L12 CoNi$_3$ by DFT-HSE06 (remark: doubtful: the cell is unstable against strain in DFT) -> elastic stiffness c11 18.34 GPa, elastic stiffness c12 268.3 GPa, elastic stiffness c44 10.04 GPa
rhombohedral As$_2$SSe$_2$ (R$\bar{3}$m), under 4 GPa pressure by DFT (LDA) -> volume per atom 19.6 Å3/atom
Zr3IrPdIn3 (P-6) by DFT-r2SCAN -> E$_{form}$ -0.69 eV/atom
orthorhombic C$_2$Cl$_4$N$_3$P (Cmcm), under 0.5 GPa pressure by r2SCAN+D4 -> electron effective mass 3.90 mₑ
Ni4In3 (I4/mmm) by DFT-r2SCAN -> E$_{form}$ 0.02 eV/atom
orthorhombic BaSrCuP$_2$ (Cmc2$_1$), (001)-plane biaxial strain: +2%, cell clamped out of plane by r2SCAN-L -> D(E) averaged from about 0.2 eV below to about 0.2 eV above E$_F$ 0.617 states/eV per atom
NiAs-type TiTe by N12 -> volume per atom 19.7 Å3/atom [measured: volume = 20.34 Å³/atom (diffraction)]
trigonal MgZnSe$_2$ (P3m1), +4.5% axial strain in the [0001] direction by DFT-PBEsol -> directional harmonic mean hole mass ⟨1/m$_h$*⟩⁻¹ 0.347 mₑ, E$_{strain}$ 11.73 meV per atom, uniaxial normal stress (compression negative) 3.585 GPa